DFT results

Q: What does GGA-PBE give for the MgZnO$_2$ (0 1 0) surface in No. 12 (thickness t = 7.6 Å)?
A: The ionization potential is 4.83 eV.

Q: What does GGA-PBEsol give for HfZr4N5 in C2/m?
A: The near-Fermi-level density of states (DOS, window half-width ≈ 0.4 eV) is 0.313 states/eV per atom.

Task: estimate the DFT-LDA result for the InAl$_2$P$_3$ (11-20) surface in No. 156 (thickness t = 6.0 Å) (remark: doubtful: it includes the strain energy of another functional's geometry).
Answer: surface energy 1.00 J m⁻²

Task: estimate the PBE+D3(BJ) result for a sheet of indium monosulfide (InS) in No. 194 (2 layers thick).
Answer: cleavage energy 0.30 J m⁻²

Q: What does PBE+D3(BJ) give for Zn$_5$SSe$_3$Te in No. 44?
A: The calculated widest gap in the density of states around E$_F$ is 1.046 eV and the calculated energy gap between occupied and unoccupied states is 1.046 eV.

Task: estimate the GGA-PBEsol result for a neutral S-site vacancy in ReSTe in No. 119 (supercell size: 24 atoms).
Answer: calculated energy gap between occupied and unoccupied states 0.000 eV

Task: estimate the r²SCAN result for the NaBaP (10-10) surface in No. 189 (thickness t = 20.4 Å).
Answer: calculated band gap 0.86 eV

Task: estimate the SevenNet-l3i5 (machine-learned potential) result for a neutral N vacancy (next to 4 Al and 2 Sc) in ScAl3N4 in Pm-3m (32-atom cell, from the pure elements).
Answer: formation enthalpy 4.54 eV

Q: What does GGA-PBE give for the (11-20) surface of Si2CGe in P3m1 (3.5 Å film)?
A: The EA is 4.36 eV.

Task: estimate the AM05 result for a (11-20) film of PtCu (≈10-Å-thick layer, film plane {110} in the underlying cubic frame) (remark: doubtful).
Answer: near-Fermi-level density of states (DOS, window half-width ≈ 0.2 eV) 0.571 states/eV per atom

Q: What does DFT-LDA give for the HfSiC$_2$ (11-20) surface in No. 160 (thickness t = 5.0 Å) (remark: doubtful: it includes the strain energy of another functional's geometry)?
A: The surface energy is 2.11 J m⁻².

Task: estimate the PET-OMAD-S (machine-learned potential) result for Ta$_2$WMo$_2$ in No. 69 (remark: without LO-TO splitting).
Answer: highest optical phonon frequency at Γ 224 cm-1

Q: What does rev-vdW-DF2 give for a neutral Ge vacancy in rhombohedral GeSe in R3m (32-atom cell)?
A: The calculated widest gap in the density of states around E$_F$ is 0.415 eV and the calculated energy gap between occupied and unoccupied states is 0.000 eV.
Experiment gives undoped GeSe (orthorhombic, Pnma) a band gap of 1.14 eV (single crystal).

Task: estimate the r²SCAN result for a (100) film of RhCo (about 8 Å thick ({0001} on the underlying hexagonal axes), with Al for the outermost Co).
Answer: magnetic moment 0.69 Bohr magnetons per atom

Q: What does GGA-PBEsol give for a sheet of YInSSe$_2$ (remark: doubtful)?
A: The ionization potential is 6.89 eV.

Task: estimate the DFT-LDA result for a neutral Mo-site vacancy (site 1 of 2) in molybdenum mononitride (MoN) in No. 194 (supercell of 32 atoms, under nitrogen-rich conditions).
Answer: formation enthalpy 0.03 eV

Task: estimate the GGA-PBE result for Hg$_2$Zn$_3$S$_4$Se in No. 160.
Answer: hole effective mass (harmonic mean over directions) 0.282 m_0

Q: What does GGA-PBEsol give for the ZrNbC$_2$ (10-10) surface in No. 166 (thickness t = 4.6 Å)?
A: The near-Fermi-level density of states (DOS, window half-width ≈ 0.2 eV) is 0.667 states/eV per atom.

Task: estimate the GGA-PBEsol result for the Ta$_2$VC$_3$ (1 1 0) surface in No. 139 (thickness t = 6.5 Å).
Answer: avg. NN distance r$_{NN}$ 2.088 Å, film thickness t from the outermost nuclear positions 4.530 Å and minimum distance between any two atoms 1.953 Å

Q: What does GGA-PBEsol give for the AgCuI$_2$ (11-20) surface in No. 156 (thickness t = 8.6 Å)?
A: The surface energy is 0.09 J m⁻².

Q: What does r²SCAN give for Pb3C2Ge in P3m1?
A: The near-Fermi-level density of states (DOS, window half-width ≈ 0.2 eV) is 0.213 states/eV per atom.

Task: estimate the r²SCAN result for a neutral Hf-site vacancy (site 2 of 2) in Hf$_5$ZrN$_6$ in No. 157 (supercell size: 36 atoms).
Answer: near-Fermi-level density of states (DOS, window half-width ≈ 0.4 eV) 0.241 states/eV per atom

Q: What does vdW-DF-cx give for the fluorite-type nickel disilicide (1 1 1) surface (thickness t = 6.2 Å)?
A: The near-Fermi-level density of states (DOS, window half-width ≈ 0.2 eV) is 0.475 states/eV per atom.

Task: estimate the GGA-PBEsol result for a (3 1 1)-oriented surface of aluminum (Al) (thickness t = 3.6 Å).
Answer: calculated band gap 0.00 eV
In experiments on bulk Al (Fm-3m), the band gap is 0 eV (a metal, no gap).